DFT results

MS2 predicts that a 2D slab of β-GaSe (3 layers) has an ionization energy of 5.55 eV. Experiment gives GaSe (P-6m2) an ionisation energy of 5.4 eV (ultraviolet photoemission in ultrahigh vacuum). DFT (LDA) gives the (100) surface of Cu3In2AlO6 (C2/m) (21.4 Å film) an ionization energy of 6.11 eV. DFT-r2SCAN gives Cd substituting for Ga in a sheet of Al3Ga2InTe6 (1 in 6) (remark: doubtful) an ionization energy of 5.10 eV. DFT-PBE gives a (10-10)-oriented surface of wurtzite AlP (P63mc) (13.4 Å film) an ionization energy of 5.70 eV. DFT-PBEsol gives the (100) surface of ThSiO4 (I41/amd) (10.7 Å film) an ionization energy of 6.92 eV. MS2 predicts that the (101) surface of γ-SnF2 (P41212) (8.6 Å film) has an ionization energy of 5.96 eV. PBE+D3(BJ) gives a 2D slab of Sb2Se2Te (R3m) (3 layers) (remark: doubtful) an ionization energy of 4.32 eV. DFT-PBEsol gives a (100) film of HfTiO4 (about 8 Å thick, with S for the outermost O) an ionization energy of 7.33 eV.